Simulation summary

1. β-cristobalite SiO2 (I-42d), +4.5% biaxial strain in the (110) plane: evGW@r²SCAN calculated Eg^dir 9.686 eV; vs lab value: unstrained SiO2 (P42/mnm): optical gap = 8.75 eV (single crystal, 290 K, optical absorption threshold)
2. Na2CdBr4 (Cmmm, No. 65): DFT-r2SCAN static dielectric constant κ 6.1
3. HfTi2Hg3 (P4/mmm, No. 123): PET-OMat-S (machine-learned potential) bulk modulus K 107 GPa
4. K2Sn2Se5O (P1, No. 1): MACE-MPA-0 (machine-learned potential) average volume per atom 31.8 Å3/atom
5. BeCd2SeTe2 (P3m1, No. 156): PET-OMAD-S (machine-learned potential) lowest zone-centre optic mode frequency (negative when imaginary) 26.71 cm⁻¹
6. MgMnO2 (P4/mmm): OFR2 (remark: not the ground state) magnetic moment 1.22 μB per atom
7. rock-salt ScSe (Fm-3m), +1.5% biaxial strain in the (110) plane, other dimensions held: MS2 calculated band gap Eg 0.00 eV
8. Ta2CoAl3 (R-3m), at 7.5 GPa: BEEF-vdW average DOS within approximately ±0.2 eV of the Fermi level 0.784 states/eV per atom
9. Ga2AlN3 (P3m1, No. 156), -1.5% uniaxial strain parallel to [0001]: DFT-PBEsol calculated band gap Eg 2.40 eV; vs lab value: Ga2AlN3 (alloy, P63mc): band gap = 4.09 eV (film, photoluminescence peak)
10. Li2HgSiSe4 (I-42m): rev-vdW-DF2 (remark: doubtful) hole effective mass (harmonic mean over directions) 2.226 m₀
11. Pd2Cu (I4/mmm): DFT-r2SCAN lowest zone-centre optic mode frequency (negative when imaginary) 121.0 cm⁻¹, phonon-limited basal-plane resistivity at 300 K 5.132 μΩ cm, c-axis ρe-ph at 300 K 5.871 μΩ cm, λ 0.188, electron MFP at 300 K 20.71 nm
12. Ta2Hf5 (I4/mmm, No. 139): DFT-r2SCAN density 14.04 g/cm3, average nearest-neighbour interatomic distance 2.988 Å, lattice parameter along the a axis 3.302 Å, lattice parameter c 27.20 Å, mean distance between the hafnium site and the 8 closest atoms 3.111 Å
13. Ba2GeTe4 (P21/m): DFT-r2SCAN average volume per atom 38.9 Å3/atom
14. TeAsF (P3m1, No. 156): HSE06+D3 (remark: without LO-TO splitting) highest phonon wavenumber at q = 0 (without LO–TO splitting) 273 cm⁻¹
15. Ca2PtSe (P4/mmm, No. 123): DFT-PBEsol Voigt–Reuss–Hill shear modulus 27.82 GPa, polycrystalline Young's modulus (Hill) 71.43 GPa, elastic stiffness constant C11 89.42 GPa, elastic stiffness constant C12 55.74 GPa, elastic stiffness constant C13 20.77 GPa
16. zinc-blende beryllium oxide, +3% (001) biaxial strain: PET-OMat-S (machine-learned potential) average volume per atom 7.3 Å3/atom; vs lab value: unstrained BeO (P63mc): volume = 6.90 Å³/atom (diffraction)
17. TiSi3C4 (Amm2, No. 38), -1% (001) biaxial strain: GFN1-xTB (tight binding) strain energy 2.055 meV per atom, mean biaxial stress (tension positive) -2.924 GPa
18. Cu8Co (I4/mmm): optPBE-vdW magnetic moment 0.14 μB per atom
19. Pb6Se3S2 (C2/m, No. 12): DFT-r2SCAN Γ-point frequency of the computational cell's topmost phonon branch 194.8 cm⁻¹, ΔH_mix relative to Pb6S5 (C2/m) and Pb6Se5 (C2/m) 7.074 meV per atom
20. Sc2HfO5 (C2/c, No. 15): DFT-PBEsol Voigt–Reuss–Hill shear modulus 76.00 GPa, polycrystalline Young's modulus (Hill) 199.9 GPa, isotropic Poisson ratio (VRH) 0.315, longitudinal wave speed cL in a polycrystal 6.897 km/s, isotropic aggregate VS 3.582 km/s
21. ordered K0.5Rb0.5AlS2 (Pm, No. 6): SG4 static dielectric constant κ 9.9
22. TeSe2 (C2/m): r²SCAN+D3(BJ) average volume per atom 28.1 Å3/atom
23. Sr2SnSiGe (Pm, No. 6): DFT-HSE06 lowest zone-centre optic mode frequency (negative when imaginary) 67.37 cm⁻¹
24. ThOHCl (R-3m): HSE06+D3(BJ) bulk modulus K 57 GPa
25. wurtzite cadmium oxide, uniaxially strained by +2% along [1-100], zero transverse strain: DFT-PBEsol strain energy 2.528 meV per atom, uniaxial tensile stress (negative in compression) 2.736 GPa
26. LiNO2 (Imm2): DFT-HSE06 calculated Eg^dir 4.306 eV
27. CsAcTeSe (R3m, No. 160): DFT-r2SCAN (remark: without LO-TO splitting) highest phonon wavenumber at q = 0 (without LO–TO splitting) 132 cm⁻¹
28. Na2PbCl4 (Cmmm, No. 65): PET-OMAD-S (machine-learned potential) bulk modulus K 14 GPa
29. Zn3CoN (P4/mmm, No. 123): SevenNet-0 (machine-learned potential) (remark: without LO-TO splitting) highest phonon wavenumber at q = 0 (without LO–TO splitting) 664 cm⁻¹
30. NbAuAl (P6_3/mmc, No. 194): DFT-r2SCAN lowest zone-centre optic mode frequency (negative when imaginary) 65.02 cm⁻¹
31. TiPt4Al3 (P4/mmm, No. 123), at the lattice parameters of TiRh4Al3: DFT (LDA) average DOS within approximately ±0.2 eV of the Fermi level 0.550 states/eV per atom
32. YScIn2N4 (P4mm, No. 99): DFT-PBEsol (remark: without LO-TO splitting) highest phonon wavenumber at q = 0 (without LO–TO splitting) 607 cm⁻¹